Computed values

Calculations on MgZn3Se4 (space group Pmm2) with DFT (PBE) yield a bulk modulus B0 of 54 GPa.
With DFT (PBEsol), we obtain for CdTiP2 (space group R3m) a ρ_calc of 4.053 g/cm3, an average distance from each atom to its closest neighbor of 2.370 angstrom, a unit cell dimension a of 4.127 angstrom, a c-axis lattice parameter of 18.52 angstrom and a d_avg (P site to first-shell neighbours) of 2.785 angstrom.
With DFT (r2SCAN), we obtain for Na2Te (space group P63/mmc) an isotropic shear modulus μ (Hill approximation) of 8.18 GPa, a Young's modulus (Voigt–Reuss–Hill average) of 21.85 GPa, an elastic stiffness c11 of 40.37 GPa, an elastic stiffness c12 of 31.99 GPa and an elastic stiffness c13 of 11.01 GPa.
With DFT (PBEsol), we obtain for monoclinic Sc4GaAl3N8 (space group Pm, monoclinic) (+2% axial strain in the [100] direction) (remark: doubtful) an effective mass of electrons of 0.24 m0.
With SevenNet-0 (machine-learned potential), we obtain for monoclinic SnSi3C2Ge2 (space group Pm, monoclinic) (biaxially strained by +1.6% in the (010) plane, cell otherwise fixed) an E_strain of 6.112 meV/atom and an average in-plane normal stress (+ tensile, − compressive) of 3.553 GPa.
Calculations on monoclinic Ga2Al2P3As (space group Pm, monoclinic) with DFT (PBEsol) yield a shortest Al nearest-neighbour distance of 2.367 angstrom and a largest Al–ligand distance in the first coordination shell of 2.434 angstrom.
With DFT-LDA, we obtain for Hf2NbMoN4 (space group P3m1) a mean density of states in a window of roughly ±0.2 eV centred on EF of 0.433 states/eV per atom.
Calculations on GaAl2PAs2 (space group P3m1) with DFT (PBEsol) yield a unit cell dimension a of 3.964 angstrom, a c-axis lattice parameter of 9.698 angstrom, a ρ_calc of 3.832 g/cm3, an average distance from each atom to its closest neighbor of 2.411 angstrom, a shortest Al nearest-neighbour distance of 2.375 angstrom and a largest Al–ligand distance in the first coordination shell of 2.458 angstrom.
Calculations on Mg2ZrTiO6 (space group I4mm) with DFT (r2SCAN) (remark: doubtful) yield a hole effective mass mh* harmonically averaged over directions of 1.480 m0.
With rev-vdW-DF2, we obtain for super-tetragonal BiFeO3 an effective mass of electrons of 1.72 m0.
With PBE+D3(BJ), we obtain for monoclinic InGa3O6 (space group Cm, monoclinic) (at 3 GPa) (remark: doubtful) a hole effective mass mh* harmonically averaged over directions of 0.862 m0.
With DFT (PBEsol), we obtain for hexagonal HfRuP an E_f of -1.14 eV/atom.
Calculations on zinc-blende CdSe (space group F-43m) with MACE-MPA-0 (machine-learned potential) (remark: without LO-TO splitting) yield an ω_max(Γ) of 146 1/cm. Experimentally, it has a zone-centre TO phonon of 169 cm⁻¹ (zincblende, 300 K).
With DFT (PBEsol), we obtain for LaFe3B4O12 (space group R32) (remark: not the ground state) a unit cell dimension a of 9.652 angstrom, a c-axis lattice parameter of 7.600 angstrom, a ρ_calc of 4.400 g/cm3 and an average distance from each atom to its closest neighbor of 1.519 angstrom. In the lab, it shows a = 9.592, c = 7.597 Å (diffraction).
Calculations on orthorhombic BaCaTi2O6 (space group Pmm2, orthorhombic) with PW91 (remark: doubtful: it includes the strain energy of another functional's geometry) yield an E_f of -3.14 eV/atom.
With DFT (r2SCAN), we obtain for hexagonal ThSi (space group P63/mmc, hexagonal) (-1.5% axial strain in the [0001] direction) a mean atomic volume of 33.5 A^3/atom. As measured, unstrained ThSi (Pnma) has a volume of 24.08 Å³/atom (diffraction).